Calculations on NbSn3S5Se3 (Cm) with DFT-PBEsol yield a calculated electronic band gap of 0.0 eV. Calculations on Y3Pd2In3 (P-62m) (-0.8% biaxial strain in the (0001) plane) with PET-MAD-S 1.6 (machine-learned potential) yield an E(ε) − E(0) of 0.904 meV/atom and an average of the two in-plane principal stresses (tension taken as positive) of -0.766 GPa. Calculations on C6H8N10O10 (P-1) with HSE06+D3 yield a unit-cell parameter a of 6.681 angstrom, a lattice constant b of 6.754 angstrom, a unit-cell parameter c of 8.196 angstrom, a volumetric mass density of 1.841 g/cm^3, an average nearest-neighbor distance ⟨dNN⟩ of 1.202 angstrom and a minimum first-shell coordination distance d_min of H of 1.021 angstrom. As measured, it has a = 6.713, b = 6.77, c = 8.138 Å (173 K, X-ray diffraction, on the paper's own axes). Calculations on Ni2PtCoSi4 (I4mm) (20% unlike-species pairs, I4mm ordering) with HISS yield a N(E) within ~0.4 eV of EF of 0.185 states/eV per atom. With SG4, we obtain for Co4PtAl5 (P4/mmm) (+0.8% biaxial strain in the (001) plane) a N(E) within ~0.2 eV of EF of 0.410 states/eV per atom, an E(ε) − E(0) of 1.271 meV/atom and an average of the two in-plane principal stresses (tension taken as positive) of 2.122 GPa. Calculations on Pt5ScSb (P4/mmm) (under 3 GPa pressure) with PET-OMat-S (machine-learned potential) yield a cell volume per atom of 17 Å³/atom. With PBE0, we obtain for TaLiI6 (C2/m) a calculated electronic band gap of 2.2 eV. Calculations on CdPbCu4O6 (Pmm2) with rMS-RPBEl yield a N(E) within ~0.4 eV of EF of 0.307 states/eV per atom. Calculations on CaMg5Ga2 (Immm) with PET-OMAD-S (machine-learned potential) yield a B0 of 39 GPa. Calculations on Hf3FeCo2 (P-3m1) with PET-OMat-S (machine-learned potential) yield an enthalpy of formation of -0.4 eV per atom. With DFT (LDA), we obtain for Al3Ni3PtCo (Amm2) (+1.5% (010) biaxial strain) a N(E) within ~0.2 eV of EF of 0.644 states/eV per atom. With MACE-MPA-0 (machine-learned potential), we obtain for VTi2Si3C6 (P3m1) (-2% uniaxial strain along [11-20]) a cell volume per atom of 11 Å³/atom. Calculations on Hg3Zn4Te7 (R3m) (-3% biaxial strain in the (0001) plane) with MACE-MPA-0 (machine-learned potential) yield an E(ε) − E(0) of 15.55 meV/atom and an average of the two in-plane principal stresses (tension taken as positive) of -2.628 GPa. Calculations on AuAgMo16 (C2/m) (uniaxial strain ∥ [100]: +1.6%, transverse dimensions constant) with DFT-r2SCAN yield a N(E) within ~0.4 eV of EF of 0.822 states/eV per atom, an E(ε) − E(0) of 3.784 meV/atom and a tension-positive uniaxial stress of 4.724 GPa. Calculations on GaAlTe3 (Cmc21) with rev-vdW-DF2 yield an enthalpy of formation of -0.3 eV per atom. Calculations on carbon diselenide (Cmce) with M06-HF yield a threshold energy for strong absorption (10 per micrometer) of 8.078 eV, a spectral reflectance at 589 nm of 8.622 %, an index of refraction at 589 nm of 1.831, a k (589 nm) of 0.000, an index of refraction at 193 nm of 2.191 and a k (193 nm) of 0.000.